Simulation summary

Compound & Space group & Case & Theory & Remark & Result & experiment \\
\hline
Rh3Cu & P4/mmm, tetragonal & - & PBEsol & - & energy of formation 0.0 eV per atom & - \\
SrMgZrPt2 & I-4m2, tetragonal & - & BEEF-vdW & - & energy of formation -0.8 eV per atom & - \\
V2Ir3Ga & P4/mmm & - & MACE-MPA-0 (machine-learned potential) & without LO-TO splitting & top optical phonon 269 cm⁻¹ & - \\
ScPtPd2 & P4/mmm, tetragonal & - & r²SCAN & - & resistivity times mean free path, ρλ (in the basal plane) 13.40 10⁻¹⁶ Ω m²; resistivity times mean free path, ρλ (along c) 8.998 10⁻¹⁶ Ω m² & - \\
Sr2Y & I4/mmm & on the lattice of Sr2Ca & PBEsol & doubtful & resistivity at 300 K 132 μΩ cm & - \\
Mg2Ga & P-62m, hexagonal & - & TM & - & energy of formation -0.1 eV per atom & Mg2Ga (P-62c): formation enthalpy = -35.1 kJ/mol (referred to solid Mg and solid Ga) \\
Mg3ZnSi2O8 & P-3m1, trigonal & - & PBEsol & doubtful & hole mass (harmonic mean over directions) 1.907 m_e & - \\
RuIr & P3m1, trigonal & - & PBEsol & - & density of states within about 0.2 eV of the Fermi level 0.866 states/eV per atom; Drude plasma energy (mean over directions) 8.678 eV; Drude plasma energy (in the basal plane) 9.457 eV; Drude plasma energy (along c) 6.861 eV; resistivity times mean free path, ρλ (mean over directions) 4.782 10⁻¹⁶ Ω m²; resistivity times mean free path, ρλ (in the basal plane) 3.995 10⁻¹⁶ Ω m² & - \\
Ca2PdSn & P4/mmm, tetragonal & - & PBEsol & doubtful & density of states within about 0.2 eV of the Fermi level 0.346 states/eV per atom; mean Fermi velocity 7.639 10⁵ m/s & - \\
MnFe2Ni3 & P4/mmm & - & LDA & - & net moment 1.8 μB per atom & - \\
BaFe2C2 & I4/mmm, tetragonal & +1.5% (001) biaxial strain & r²SCAN & - & lattice constant a 3.555 Å; lattice constant c 11.12 Å; density 6.448 g/cm³; mean distance to the nearest neighbour 2.183 Å; shortest distance from Fe to its first shell of neighbours 1.915 Å; longest distance from Fe to its first shell of neighbours 1.915 Å & - \\
CrB-type VB & Cmcm & -2.4% uniaxial strain along [010] & PBEsol & - & volume 9 Å³ per atom & unstrained VB (Cmcm): volume = 9.16 Å³/atom (295 K, diffraction) \\